First-principles data

DFT-r2SCAN run on PtTl (P6/mmm, no. 191), (0001) facet finished: work function φ = 3.8 eV
DFT-r2SCAN run on PtTh2N2 (P-3m1, no. 164), (01-13) facet finished: specific surface energy = 1.1 J/m^2
DFT-PBE run on Ca3Au2 (R-3) finished: E_form = -0.7 eV per atom
DFT-r2SCAN run on LaPt (Cmcm) finished: E_form = -1.3 eV per atom; vs lab value: formation enthalpy -1.03 eV/atom (298 K, high temperature calorimetry)
DFT-r2SCAN run on LaCuSn (P-6m2) finished: mean atomic volume = 25 Å³/atom
RPBE run on NaCl-type NpAs, (100) facet finished: RPBE adsorption energy of H = 0.85 eV, RPBE Ead(CO) = -0.85 eV, ΔE_H* − ΔE_CO* from RPBE = 1.70 eV
DFT-r2SCAN run on Cs5GdO4 (I-4) finished: mean atomic volume = 34 Å³/atom
DFT-HSE06 run on Th4H3(NH2)N4 (P1, no. 1) finished: computed Eg = 3.0 eV
DFT-r2SCAN run on LaPt2Ge2 (P4/nmm, no. 129) finished: calculated density = 11.50 g/cc, energy above the convex hull of competing phases = 12 meV atom⁻¹, cohesion energy = 5.64 eV per atom, DOS at the Fermi level = 0.53 per eV per atom
r2SCAN+rVV10 run on RhPb (Pm-3m, no. 221), (210) facet (remark: perhaps lowered by a distortion) finished: specific surface energy = 0.6 J/m^2
DD-r2SCANH run on Li2TiF6 (P4_2/mnm, no. 136) finished: computed Eg = 10.0 eV
HSE with 25% exact exchange (33% in cubic BN) run on BP, doped with 10^17 cm⁻³ Be, grown at 1100 °C with anion share 0.5 finished: log10 of the hole concentration in cm⁻³ = 16.92
Our DFT code (r2SCAN) run on solid solution of 50% Si in Ge grown at 750 °C and containing 10^19.4 Ga dopant atoms per cm³ (remark: an upper limit) finished: decimal logarithm of the compensation charge density in cm⁻³ = 12
DFT-HSE06 run on Ca3AlP3 (Pnma) finished: computed Eg = 1.5 eV
DFT-r2SCAN run on BaNiGa3 (I4mm, no. 107), (001) facet, spin-unpolarized finished: specific surface energy = 0.6 J/m^2
DFT-r2SCAN run on La2TbAl6 (P6/mmm, no. 191) finished: energy above the convex hull of competing phases = 55 meV atom⁻¹, DOS at the Fermi level = 0.47 per eV per atom
HSE06+D3 run on BiCdO2I (Amm2, no. 38) finished: computed Eg = 2.7 eV; vs lab value: BiCdO2I (alloy, I4/mmm): band gap 2.52 eV (nanostructure, optical absorption edge)
DFT-r2SCAN run on Rh2In2Sb (P-3m1, no. 164) finished: mean atomic volume = 19 Å³/atom
DFT-r2SCAN run on K2NiF4-type Sr2FeO4 finished: mean atomic volume = 13 Å³/atom
PySCF (B3LYP, small basis) run on SiHMe2(NMe2), 150 °C finished: ΔE of reaction on oxide = -0.67 eV, log10 of the oxide selectivity = 11.2, log₁₀ of the saturation dose for coating the hole, in Pa·s = 6.93, common logarithm of the covered fraction of the less reactive surface = -10.7
HSE06+D3 run on ordered ZnHf0.5Ti0.5N2 (Pm, no. 6) finished: computed Eg = 2.6 eV
r2SCAN+rVV10 run on HfCl (R-3m) finished: calculated density = 8.22 g/cc, energy above the convex hull of competing phases = -125 meV atom⁻¹, DOS at the Fermi level = 0.18 per eV per atom
DFT-PBEsol run on LaSnTe3 (P4/nmm) finished: calculated density = 6.88 g/cc, DOS at the Fermi level = 0.18 per eV per atom
DFT-HSE06 run on SmZnPO (R-3m, no. 166) (remark: 4f levels left out) finished: computed Eg = 1.9 eV